When IrRhPt10 (I4/mmm) (at 1.5 GPa) is calculated with DFT-PBEsol, the density of states within about 0.4 eV of the Fermi energy is 1.453 states/eV per atom.
We ran LDA (VWN) on laitakarite (Bi4Se3) (+3% biaxial strain in the (0001) plane, other dimensions held) and found that its calculated E_gap is 0.00 eV.
We ran DFT (r2SCAN) on cubic Co2ZnSn (Fm-3m) and found that its calculated E_gap is 0.00 eV.
When monoclinic Cs2WO2S2 (C2/c) (-1.5% biaxial strain in the (001) plane) is calculated with DFT-PBEsol, the lowest ω_opt(Γ) (< 0 if imaginary) is 23.43 cm-1, the ⟨ε∞⟩ is 3.397 and the n∞ (orientational average) is 1.843.
We ran PET-OMat-S (machine-learned potential) on tetragonal ZrTaRu2 (P4/mmm) and found that its lowest ω_opt(Γ) (< 0 if imaginary) is 99.38 cm-1.
We ran HSE06+D3(BJ) on ThOHI (R-3m) (remark: without LO-TO splitting) and found that its highest optical phonon frequency at Γ is 1295 cm-1.
We ran DFT (r2SCAN) on LiSnAs (P63mc) and found that its ΔHf is -0.21 eV per atom.
We ran DFT (r2SCAN) on monoclinic RbKPb2S3 (Cm) and found that its directionally averaged hole effective mass (harmonic mean) is 0.534 m_e and its maximum zone-centre vibrational frequency of the computational cell is 264.8 cm-1.
When FeAsTe (P21/c) is calculated with HISS, the calculated minimum direct energy gap is 1.808 eV.
When tetragonal ScNb2Mn3 (P4/mmm) (at 8 GPa) is calculated with r2SCAN+SOC (remark: doubtful: the cells may be in different spin or electronic states, so their differences needn't come from the stated change), the net magnetic moment μ is 0.23 μ_B/atom.
We ran DFT-PBEsol on rhombohedral AlB5N6 (R3) and found that its bulk modulus is 335 GPa.
When Ti3Mn (Immm) is calculated with vdW-DF2, the mean atomic volume is 15.9 Å3/atom.
When orthorhombic MgCd5HfO8 (Immm) is calculated with DFT (r2SCAN), the directionally averaged hole effective mass (harmonic mean) is 0.840 m_e, the maximum zone-centre vibrational frequency of the computational cell is 609.1 cm-1 and the energy of mixing ΔE_mix (reference states: Mg6HfO8 and Cd6HfO8, both in space group Fm-3m) is 26.15 meV/atom.
When cubic PdSn2 (Fm-3m) (+1.5% uniaxial strain along [001]) is calculated with MS0, the mean atomic volume is 22.2 Å3/atom. In experiments on unstrained PdSn2 (I41/acd), the volume is 21.37 Å³/atom (diffraction).
We ran DFT-PBEsol on Ra3SrSe4 (Cmmm) (on the lattice of Ra3SrS4) and found that its lowest ω_opt(Γ) (< 0 if imaginary) is 36.49 cm-1, its ⟨ε∞⟩ is 5.709 and its n∞ (orientational average) is 2.389.
When NiCuSb2 (P-3m1) (+2% biaxial strain in the (11-20) plane) is calculated with hybrid DFT (HSE06), the calculated E_gap is 0.00 eV.